Ag3 Cu3 N2 [P-4m2, tetragonal] (+0.75% uniaxial strain along [110]) was studied in r²SCAN, where its theoretical band gap Eg equals 0.61 eV.

PbLa2HfO6 [P21/c] was studied in MACE-MPA-0 (machine-learned potential), where its bulk modulus equals 116 GPa.

A sheet of HfVS2Se2 was studied in AM05, where its work function φ equals 5.40 eV.

Cd1 Ga1 In3 O8 Zn1 [R3m, rhombohedral] was studied in MACE-MPA-0 (machine-learned potential), where its heat of formation equals -1.67 eV atom⁻¹.

tetragonal bismuth oxybromide [P4/nmm, tetragonal] was studied in DFT-LDA, where its hole eff. mass (directional harmonic avg.) equals 0.898 m0.

S2 Se2 Sn1 V1 [P3m1, trigonal] (-0.8% biaxial strain in the (0001) plane) was studied in rev-vdW-DF2, where its atomic volume equals 21.6 Å³/atom.

O6 Pb2 Sn1 Ti1 [P4mm, tetragonal] (-1% uniaxial strain along [100]) was studied in GLLB-SC, where its theoretical lowest direct band-gap energy E_dir equals 3.808 eV.

Within optB86b-vdW, tantalum carbide [P63/mmc, hexagonal] is found to have a lowest optical-branch frequency at the BZ center (negative for an imaginary mode) of 172.3 cm⁻¹.

Cu1 Li1 Si1 [P-62m, hexagonal] was studied in GGA-PBE, where its heat of formation equals -0.11 eV atom⁻¹.

Within MS2, Ge4Sn [I-4m2] is found to have a theoretical band gap Eg of 0.00 eV.

C2 Si1 W1 [P3m1, trigonal] (P3m1 order with 25% unlike pairs) was studied in rev-vdW-DF2 (remark: doubtful: it includes the strain energy of another functional's geometry), where its heat of formation equals 0.17 eV atom⁻¹.

Within MACE-MPA-0 (machine-learned potential), Ge3 Hf3 N8 [P-6, hexagonal] is found to have a lowest optical-branch frequency at the BZ center (negative for an imaginary mode) of -114.6 cm⁻¹.

Hg4 Mg2 S3 Te3 [P3m1, trigonal] was studied in PET-MAD-S 1.6 (machine-learned potential), where its atomic volume equals 29.5 Å³/atom.

Within MACE-MPA-0 (machine-learned potential), Al6 Cu1 Pt2 [P-3m1, trigonal] (at 6 GPa) is found to have an atomic volume of 16.2 Å³/atom.

Within GGA-PBEsol, lithium metaborate [P21/c, monoclinic] (-0.5% biaxial strain in the (001) plane) is found to have an atomic volume of 9.3 Å³/atom. When unstrained LiBO2 (P21/c) is measured, the volume is 9.26 Å³/atom (diffraction).

Within GGA-PBEsol, Co1 Hg2 Mg1 O4 [Cm, monoclinic] is found to have a crystallographic density Dx of 8.169 g/cm³, a mean nearest-neighbor separation of 2.012 Å, an a of 5.712 Å, a length of lattice vector b of 3.333 Å, a c-axis lattice parameter of 11.71 Å and a conventional unit cell angle β of 90.33 deg.

Hg2 Pb1 Se1 Te2 [Imm2, orthorhombic] was studied in r²SCAN, where its heat of formation equals -0.23 eV atom⁻¹.

Al2 Ga1 In1 O6 [Cm, monoclinic] was studied in PET-OMat-S (machine-learned potential), where its atomic volume equals 11.2 Å³/atom.

Ga3 In1 S1 Se3 [P3m1, trigonal] was studied in r2SCAN+rVV10, where its me* equals 0.16 m0.

Within LDA+SOC, bct tin [I4/mmm, tetragonal] is found to have a θD from the mean sound velocity of 145.7 K. When Sn (metallic, I41/amd) is measured, the Debye temperature is 200 K.

Within revPBE, C3 Si1 [P-4m2, tetragonal] (+2% biaxial strain in the (001) plane) is found to have a theoretical band gap Eg of 1.62 eV.

NiCu [I41/amd] (+2.25% biaxial strain in the (001) plane) was studied in WC (remark: doubtful: it includes the strain energy of another functional's geometry), where its strain energy Es equals 10.25 meV per atom.

Within GGA-PBE, Ge1 Si2 Sn1 [Pmm2, orthorhombic] (-0.8% biaxial strain in the (001) plane) is found to have an a of 4.063 Å, a length of lattice vector b of 4.089 Å, a c-axis lattice parameter of 5.895 Å, a crystallographic density Dx of 4.197 g/cm³, a mean nearest-neighbor separation of 2.465 Å and a shortest Ge–neighbor distance in the first coordination shell of 2.452 Å.

Within HSE06@PBE, Al4 As3 P1 [Pmm2, orthorhombic] (+0.75% biaxial strain in the (001) plane) is found to have a theoretical lowest direct band-gap energy E_dir of 2.037 eV.